Simulation summary

| compound | space group | system | theory | remark | result | expt. |
|---|---|---|---|---|---|---|
| ordered Cd₀.₅Mg₀.₅Se₀.₅Te₀.₅ | I2₁2₁2₁ | - | PET-MAD-S 1.6+D3(BJ) (machine-learned potential) | without LO-TO splitting | ω_max(Γ) 283 cm-1 | - |
| SrMg₅Sb₄ (strontium magnesium antimonide) | P3̄m1 | - | DFT-LDA | - | calculated energy band gap 0.30 eV | - |
| Zn₂CdS₂Se | Cmc2₁ | - | HSE06 hybrid DFT | - | formation energy from the elements -0.88 eV atom⁻¹ | - |
| Ca₂LaTaO₆ (calcium lanthanum tantalum oxide) | R3̄ | - | DD-RSH-CAM+SOC | - | calculated smallest valence-to-conduction band gap at the same k-point 6.886 eV | - |
| magnesium pyrovanadate (Mg₂V₂O₇) | C2/m | -1% biaxial strain in the (100) plane | DFT (PBEsol) | - | ε_s 63.6 | unstrained Mg2V2O7 (P-1): static permittivity 10.5 (polycrystal, microwave dielectric measurement) |
| ordered Mg₀.₂₅Zn₁.₇₅Ge | P4̄3m | - | PET-OMAD-S (machine-learned potential) | - | formation energy from the elements 0.04 eV atom⁻¹ | - |
| lithium hexafluorotitanate (Li₂TiF₆) | Fm3̄m | - | vdW-DF2 | doubtful | electron effective mass m* 6.97 m_e | - |
| rock-salt CaO | Fm-3m | -0.8% uniaxial strain along [110] | HSE06 hybrid DFT | - | calculated energy band gap 5.29 eV | unstrained CaO (rocksalt, Fm-3m): band gap 6.9 eV |